DFT results

[DFT-PBEsol] LiAgTa2O6 in R3, -1.5% biaxial strain in the (0001) plane, other dimensions held: mean distance to the nearest neighbour = 1.982 Å, shortest distance from Ta to its first shell of neighbours = 1.935 Å, longest distance from Ta to its first shell of neighbours = 2.032 Å
[WC+SOC] RuS2 in P42/mnm: density of states within about 0.2 eV of the Fermi level = 0.367 states/eV per atom
[SCAN] Cd2STe in P3m1, +1.5% biaxial strain in the (0001) plane: energy relative to the unstrained cell = 2.834 meV/atom, mean in-plane stress, positive in tension = 1.166 GPa
[DFT (LDA)] CuPdCo in P3m1: net moment = 0.64 μB/atom
[MACE-MPA-0 (machine-learned potential)] HfSe2 (hafnium diselenide), two-dimensional crystal, +1.6% uniaxial strain in its plane, at right angles to a shortest lattice vector: energy relative to the unstrained cell = 2.055 meV/atom, uniaxial stress, positive in tension = 0.975 N/m
[DFT-PBE] wurtzite indium phosphide in P63mc: lattice constant a = 4.207 Å, lattice constant c = 6.901 Å, density = 4.578 g/cm³, mean distance to the nearest neighbour = 2.578 Å, shortest distance from In to another atom = 2.578 Å; vs expt.: InP (P63mc): a = 4.142, c = 6.801 Å (nanostructure, X-ray diffraction); InP (cubic -43m, F-43m): density = 4787 kg/m³
[DFT (r2SCAN)] InMo4Se8 in F-43m (remark: doubtful): density of states within about 0.4 eV of the Fermi level = 0.354 states/eV per atom, spin polarisation near the Fermi level = -46.21 %
[PET-OMAD-S (machine-learned potential)] Ti3Ge2Si in P63/mmc: elastic constant C44 = 99.47 GPa
[DFT-PBEsol] Ni6FeMn in P4/mmm, at 2.5 GPa: volume = 10.6 Å³/atom
[SCAN] Ce2BiO2 in I4/mmm, +3% biaxial strain in the (100) plane: net moment = 0.31 μB/atom
[DFT-PBEsol] Al2TiRu in Fm-3m, on the lattice of RuNiAl2: net moment = 0.11 μB/atom
[DFT (r2SCAN)] SnCu2Ir in R3m, at 2.5 GPa: lattice constant a = 4.288 Å, lattice constant c = 21.45 Å, density = 12.78 g/cm³, mean distance to the nearest neighbour = 2.582 Å, mean distance from the Sn site to its first shell of neighbours = 2.745 Å
[PBE+U] Ru2FePtO6 in Cmmm: lattice constant a = 7.289 Å, lattice constant b = 10.09 Å, lattice constant c = 3.143 Å
[MACE-MPA-0 (machine-learned potential)] wurtzite BP in P63mc: elastic constant C44 = 81.37 GPa
[rVV10] Sn3C2Ge in P3m1, at 4 GPa: theoretical band gap = 0.00 eV
[DFT (r2SCAN)] C36 Laves phase Co2Nb, at 20 GPa: change in volume = -6.554 %